ordered W₀.₅Mo₀.₅ (Cmmm) ((100) in-plane biaxial strain of +2.4%) was studied in DFT-PBEsol, where its wavenumber of the lowest-lying optical phonon at the Brillouin zone centre (negative if imaginary) equals 140.6 cm⁻¹. Within DFT (LDA), TaNbV₂O₁₀ (Pm) is found to have an E_f of -2.89 eV per atom. HfTa₂Nb₄N₇ (Cm) ((001) in-plane biaxial strain of -0.5%) was studied in DFT-PBE, where its atomic volume equals 10.9 Å3/atom. VWO₅ (Amm2) was studied in DFT (r2SCAN), where its calculated energy gap equals 0.00 eV. MnO₂ (P4₂nm) ((001) in-plane biaxial strain of +3%) was studied in PBEsol+U, where its largest single-site spin moment (m_max) equals 3.009 Bohr magnetons. Experiment gives unstrained MnO2 (P42/mnm) an ordered moment of 2.34 μB (for Mn). Within DFT-PBE, Li₂AlBZrO₆ (R3m) (remark: doubtful) is found to have an atomic volume of 12.9 Å3/atom. Within PET-OMat-S (machine-learned potential), Cs₂LaYZn₂Te₆ (C2/m) (uniaxial strain ε = +2% along [001]) is found to have a strain energy per atom of 2.074 meV/atom and a uniaxial stress (tension positive) of 0.848 GPa. ZrSeTe (P-6m2) was studied in PBE+D3(BJ), where its atomic volume equals 26.7 Å3/atom.